Simulation summary

DyLaNi2C4 (Amm2) by PBEsol => distance from nickel to the furthest atom in its first coordination sphere 1.980 angstrom
HfTiSe2Te2 (P3m1), -1.5% biaxial strain in the (0001) plane, other dimensions held by LDA => density of states within about 0.2 eV of the Fermi energy 0.324 states/eV per atom
ZrAsBr, 2D form, biaxial in-plane strain ε = +1% by PBE (remark: without LO-TO splitting) => highest Γ-point phonon frequency 251 cm^-1
orthorhombic ordered Hf0.5Zr0.5O2 (No. 59), +2.4% biaxial (001) strain at constant perpendicular cell length by HSE06@PBE => computed bandgap energy 5.83 eV
trigonal ordered HgSe0.5Te0.5 (No. 156) by PBE => lowest optical phonon frequency at Γ (imaginary shown as negative) 16.71 cm^-1
Y2O3 (P-3m1), on the lattice of La2O3 by LAK => computed bandgap energy 3.95 eV [observed: unstrained Y2O3 (Ia-3): band gap 5.6 eV (approximate value)]
tetragonal Mn2PdZn (No. 123), +2.4% equibiaxial strain in (001) by AM05 (remark: not the ground state) => density of states within about 0.2 eV of the Fermi energy 0.669 states/eV per atom, average Fermi velocity 4.183 10⁵ m/s, electron spin polarization in an energy window around EF -42.69 %, maximum site-projected spin moment 3.629 Bohr magnetons
monoclinic Ta5NbN3 (No. 8), +2% equibiaxial strain in (001) by r2SCAN => average volume per atom 13.7 Å³ per atom
α-cristobalite SiO2 (P41212), +1.2% uniaxial strain along [100] by non-SCC DFTB (tight binding) => strain energy Es 0.428 meV per atom, uniaxial stress (tension positive) 0.860 GPa
cubic BaPbFeBiO6 (No. 216), in the ferromagnetic phase by HSEsol => computed bandgap energy 0.00 eV
tetragonal BeHgZn2Te4 (No. 121) by PBE => orientationally averaged effective hole mass (harmonic average) 0.177 m0
rhombohedral Pb5C3Ge2 (No. 160), under 3 GPa by PET-OMat-S (machine-learned potential) => average volume per atom 22.7 Å³ per atom
orthorhombic LuTaO4 (No. 65) by PBEsol => computed minimum direct band gap 2.666 eV
MoSTe, sheet by PBE (remark: doubtful) => EA 3.37 eV
cubic Ti (No. 225) by LDA => density of states within about 0.2 eV of the Fermi energy 1.588 states/eV per atom, average Fermi velocity 3.771 10⁵ m/s, E − E(P6/mmm) 75.50 meV per atom
rhombohedral ordered Hg0.5Cd0.5S0.5Te0.5 (No. 160) by Stillinger-Weber (force field) => bulk elastic modulus 50 GPa
monoclinic BiSbS3 (No. 5), +3.6% equibiaxial strain in (100) by PBE+D3(BJ) (remark: doubtful: it relaxed to a cell whose proportions differ from the given one's by over 8%) => average volume per atom 25.4 Å³ per atom
monoclinic ZnSnF6 (No. 6), +2% equibiaxial strain in (100) by SevenNet-0+D3(BJ) (machine-learned potential) => average volume per atom 13.5 Å³ per atom [observed: unstrained ZnSnF6 (R-3): volume 13.55 Å³/atom (diffraction)]
Mo4S4SeTe3 (Pm) by r²SCAN+D3(BJ) (remark: doubtful) => CBM effective mass 0.71 m0
orthorhombic ordered Mg0.75Zn0.25O (No. 65) by PBEsol => mass per unit volume 4.447 g/cm^3, ⟨dNN⟩ 2.103 angstrom, cell length a 5.971 angstrom, cell parameter along the b axis 8.453 angstrom, lattice constant c 2.993 angstrom, shortest interatomic distance involving Zn 2.132 angstrom
hexagonal InS (No. 194) by LDA (remark: doubtful: it includes the strain energy of another functional's geometry) => E − E(P-6m2) 0.27 meV per atom
tetragonal ordered Sn0.5Ge0.5 (No. 119), uniaxial [110] strain of +2% by LDA => average volume per atom 22.8 Å³ per atom
tetragonal Pb2SbTaO6 (No. 123) by PW91 => density of states within about 0.2 eV of the Fermi energy 0.179 states/eV per atom
V2MoO8, 2D form, uniaxially strained by +0.5% along a shortest lattice vector by r2SCAN => transverse in-plane strain ε_trans -0.372 %